First-principles data

Crystal & Symmetry & Case & Theory & Remark & Average volume per atom [Å^3/atom] & experiment \\
\hline
PtAg$_{3}$ & Pm-3m & +1% isotropic strain within the (111) plane & r2SCAN & - & 16.8 & - \\
FrNaSe & P4/nmm & - & PBEsol & - & 33.6 & - \\
ZnIr$_{2}$Se$_{4}$ & Fd-3m & - & LDA & - & 20.0 & - \\
GdCo3B2 & P6/mmm & - & r2SCAN & - & 10.8 & volume = 11.29 Å³/atom (diffraction) \\
Sr2CaGaN3 & P4/mmm & - & BEEF-vdW & - & 19.1 & - \\
Sc$_{2}$Se$_{2}$Te & Immm & - & AM05 & - & 26.2 & - \\
YOF & P4/nmm & - & r2SCAN & - & 11.6 & YOF (R-3m): volume = 13.10 Å³/atom (diffraction) \\
MgPd$_{5}$As & P4/mmm & - & r2SCAN & - & 15.7 & - \\
LuSc$_{3}$C$_{2}$Cl$_{4}$ & Pm & - & rVV10 & doubtful: it relaxed to a cell whose proportions differ from the given one's by over 8% & 18.8 & - \\
D03 Fe$_{3}$Ge & - & -1.2% [111] uniaxial strain & r²SCAN+rVV10 & - & 11.7 & unstrained Fe3Ge (P63/mmc): volume = 12.21 Å³/atom (diffraction) \\
Ca2RhNiZn & Imm2 & at 3 GPa & HISS & - & 19.0 & - \\
Zn$_{2}$ZrTi & P4mm & - & PET-OMAD-S (machine-learned potential) & - & 16.6 & - \\